First-principles data

SnMoO5 (space group I4mm), at 1.5 GPa by HSE06@PBE → calculated VBM–CBM gap 3.41 eV
tetragonal Ag$_4$VO$_4$ (space group No. 82), +1% biaxial strain parallel to (100), zero out-of-plane strain by PET-OMat-S (machine-learned potential) → E$_{strained}$ − E$_{unstrained}$ 1.523 meV/atom, average in-plane stress (tensile positive) 1.508 GPa
tetragonal SrAg$_2$As$_2$ (space group No. 129) by PET-OMat-S (machine-learned potential) → K$_0$ 61 GPa
tetragonal PbTi$_2$SnO$_6$ (space group No. 99), under biaxial strain of -0.75% in the (110) plane by HSEsol → calculated minimum direct band gap 2.926 eV
delafossite CuAlO$_2$ (space group No. 166) by DFT (PBE) → K$_0$ 163 GPa [lab value: bulk modulus 200 GPa (high-pressure X-ray diffraction)]
trigonal Ga$_3$Sc$_2$AlPN$_5$ (space group No. 143), +4.5% biaxial strain parallel to (11-20), zero out-of-plane strain by DFT (PBEsol) → calculated VBM–CBM gap 1.88 eV
tetragonal CdSnO$_2$ (space group No. 99) by r²SCAN+D3(BJ) → calculated minimum direct band gap 1.228 eV
tetragonal Fe$_2$CoNi (space group No. 99), uniaxial strain ε = +1.5% along [100] by DFT (PBEsol) → total magnetic moment per atom 1.82 μB per atom
rhombohedral GaAlNAs (space group No. 160) by MACE-MPA-0 (machine-learned potential) → E$_{form}$ -0.34 eV atom⁻¹
cubic LiC (space group No. 225) by PET-OMat-S (machine-learned potential) → cell volume per atom 9.6 Å³/atom [lab value: LiC (Immm): volume 11.99 Å³/atom (diffraction)]
tetragonal KScTi$_2$O$_6$ (space group No. 123) by DFT-LDA → calculated VBM–CBM gap 1.28 eV
tetragonal Tb$_4$Co$_3$Ga$_{16}$ (space group No. 123) by DFT (PBE) → cell volume per atom 17.7 Å³/atom